{"formula": "Al2InScN4", "sg": "I-4", "xc": "PBEsol", "wavenumber of the lowest-lying optical phonon at the Brillouin zone centre (negative if imaginary) [cm^-1]": 185.1, "average high-frequency dielectric constant": 6.009, "polarization-averaged long-wavelength refractive index": 2.451, "birefringence (ne − no)": -0.054}
{"formula": "matlockite-type SrFCl", "sg": "P4/nmm", "xc": "r²SCAN+D3(BJ)", "wavenumber of the lowest-lying optical phonon at the Brillouin zone centre (negative if imaginary) [cm^-1]": 108.7, "average high-frequency dielectric constant": 2.779, "polarization-averaged long-wavelength refractive index": 1.667, "birefringence (ne − no)": -0.017, "measured": "electronic permittivity 2.71 (in the basal plane), refractive index 1.627 (at 589 nm, least principal value)"}
{"formula": "Pb2La", "sg": "P6/mmm", "xc": "PET-OMat-S (machine-learned potential)", "wavenumber of the lowest-lying optical phonon at the Brillouin zone centre (negative if imaginary) [cm^-1]": -46.96}
{"formula": "AlGa2BAs4", "sg": "P3m1", "case": "under uniaxial strain of -1.5% in the [1-100] direction", "xc": "GFN1-xTB (tight binding)", "wavenumber of the lowest-lying optical phonon at the Brillouin zone centre (negative if imaginary) [cm^-1]": 30.37}
{"formula": "Ni4GeSi3", "sg": "Pm", "xc": "PET-OMat-S (machine-learned potential)", "wavenumber of the lowest-lying optical phonon at the Brillouin zone centre (negative if imaginary) [cm^-1]": 137.4}
{"formula": "TiZrN2", "sg": "P4/mmm", "xc": "PET-MAD-S 1.6 (machine-learned potential)", "wavenumber of the lowest-lying optical phonon at the Brillouin zone centre (negative if imaginary) [cm^-1]": 196.7}
{"formula": "BiRh", "sg": "P63/mmc", "case": "lattice fixed to that of PtBi", "xc": "CHGNet 0.3.0 (machine-learned potential)", "wavenumber of the lowest-lying optical phonon at the Brillouin zone centre (negative if imaginary) [cm^-1]": -33.37}
{"formula": "Zn2SeTe", "sg": "R3m", "xc": "PBE", "wavenumber of the lowest-lying optical phonon at the Brillouin zone centre (negative if imaginary) [cm^-1]": 44.99}
{"formula": "NaPO3", "sg": "R-3c", "xc": "MACE-MPA-0+D3(BJ) (machine-learned potential)", "wavenumber of the lowest-lying optical phonon at the Brillouin zone centre (negative if imaginary) [cm^-1]": 86.79}
{"formula": "AlSi2NbO8", "sg": "I-4m2", "xc": "PBE", "wavenumber of the lowest-lying optical phonon at the Brillouin zone centre (negative if imaginary) [cm^-1]": -77.75, "average high-frequency dielectric constant": 4.445, "polarization-averaged long-wavelength refractive index": 2.108, "birefringence (ne − no)": 0.082}
{"formula": "TaCaO3", "sg": "Pm-3m", "xc": "PBEsol", "wavenumber of the lowest-lying optical phonon at the Brillouin zone centre (negative if imaginary) [cm^-1]": -83.66}
{"formula": "BN", "case": "freestanding sheet", "xc": "r2SCAN", "wavenumber of the lowest-lying optical phonon at the Brillouin zone centre (negative if imaginary) [cm^-1]": 829.0}
{"formula": "V2InLaO8", "sg": "I-4m2", "xc": "PET-MAD-S 1.6 (machine-learned potential)", "wavenumber of the lowest-lying optical phonon at the Brillouin zone centre (negative if imaginary) [cm^-1]": -80.70}
{"formula": "cubic perovskite ZrSrO3", "xc": "PBE", "remark": "doubtful", "wavenumber of the lowest-lying optical phonon at the Brillouin zone centre (negative if imaginary) [cm^-1]": -68.90}
{"formula": "BiNa3SbCl9", "sg": "P3m1", "xc": "PET-MAD-S 1.6 (machine-learned potential)", "wavenumber of the lowest-lying optical phonon at the Brillouin zone centre (negative if imaginary) [cm^-1]": -54.70}
{"formula": "SrB6", "sg": "Pm-3m", "xc": "PBEsol", "wavenumber of the lowest-lying optical phonon at the Brillouin zone centre (negative if imaginary) [cm^-1]": 160.2}